First-principles data

crystal  space group  case  method  remark  magnetization M [μB per atom]  observed
monoclinic VZrSe$_{4}$  Pc, monoclinic  (001) biaxial strain, ε = -0.8%  LDA  -  0.2  -
cubic Ni$_{20}$Mn$_{2}$HfP$_{6}$  Fm-3m, cubic  -  PBE  -  0.0  -
westerveldite (FeAs)  -  +2.4% biaxial (010) strain at constant perpendicular cell length  PBE  -  0.0  -
trigonal SnCu$_{2}$F$_{6}$  P-31m, trigonal  -  PBE  -  0.0  -
tetragonal ZnNiMn$_{2}$  P4/mmm, tetragonal  uniaxially strained by +2% along [100]  r²SCAN+rVV10  -  2.1  -
CrBr$_{3}$  -  sheet, in-plane ε$_{xx}$ = ε$_{yy}$ = +1%  HSE06  -  0.8  -
monoclinic HfCrCN  Pm, monoclinic  with the lattice vectors of CrTiCN  PBEsol  -  0.0  -
tetragonal ZnPdMn$_{2}$  P4/mmm, tetragonal  -  r2SCAN  not the ground state  2.1  -
rhombohedral Fe$_{7}$O$_{8}$  R-3m, rhombohedral  -  LDA  -  0.3  -
rhombohedral Mn$_{3}$CoLi$_{2}$O$_{8}$  R-3m, rhombohedral  -  HSE06  -  0.6  -
FeCrO4  -  sheet, +1.5% uniaxial strain in its plane, at right angles to a shortest lattice vector  PBEsol  -  0.7  -
MnPSe$_{3}$  -  sheet  LDA  not the ground state  0.9  -
TiAl  P-6m2  -  r2SCAN  -  0.3  -
orthorhombic CoRu$_{2}$  Fmmm, orthorhombic  -  optB86b-vdW  -  0.8  -
CrNbSe4  Cmmm  -  LDA  -  0.4  -
Cu2MnGaTe4  I-4  -  r2SCAN  -  0.5  -
orthorhombic Ni$_{5}$Pd$_{3}$CoFe$_{3}$  Pmm2, orthorhombic  -  r2SCAN  -  1.4  -
cubic FeO  Fm-3m, cubic  (001) biaxial strain, ε = +2%  LDA  -  1.9  -
La2FeAlO6  R-3  -  TPSS  -  0.1  -
trigonal AlCoPd$_{2}$  P3m1, trigonal  at 2.5 GPa  optB88-vdW  -  0.3  -
BaFe2P2I2  Immm  -0.5% uniaxial strain along [100]  PBEsol  -  0.3  -
orthorhombic MnCrSi$_{2}$  Pmn2$_{1}$, orthorhombic  -  LDA  -  0.2  -
beta-FeB  -  in the ferromagnetic phase  LDA  -  0.5  FeB (Pnma): saturation moment per atom = 0.56 μB (extrapolated to 0 K)
orthorhombic Ni$_{5}$Pt$_{4}$Fe$_{3}$  Pmmm, orthorhombic  uniaxially strained by +1.2% along [001]  LDA  -  1.1  -
W5Co  Cmmm  at 2.5 GPa  LDA  -  0.2  -
monoclinic V$_{8}$NiMn$_{3}$O$_{16}$  Cm, monoclinic  -  PBE+U  -  0.1  -
hexagonal MnB$_{2}$  P6/mmm, hexagonal  (0001) biaxial strain, ε = +3%  PBEsol  -  0.0  unstrained MnB2 (AlB2 type, P6/mmm): saturation moment per atom = 0.0633 μB
orthorhombic NiPtCoFe  Pmmm, orthorhombic  (001) biaxial strain, ε = +1.5%  r2SCAN  -  1.5  unstrained NiPtCoFe (alloy, Fm-3m): saturation moment per atom = 1.452 μB (50 K, isothermal magnetization)
tetragonal Al$_{2}$IrCo  P4/mmm, tetragonal  -  optB86b-vdW  -  0.1  -
hexagonal VBaS$_{3}$  P6$_{3}$/mmc, hexagonal  +3% shear, axes [0001] and [1-100]  optB88-vdW  -  0.1  -
cubic In$_{2}$MnO$_{4}$  Fd-3m, cubic  (001) biaxial strain, ε = +1.5%  AM05+U  -  0.0  -
MnAl  Pm-3m  on the lattice of MnPt  PBEsol  -  1.3  -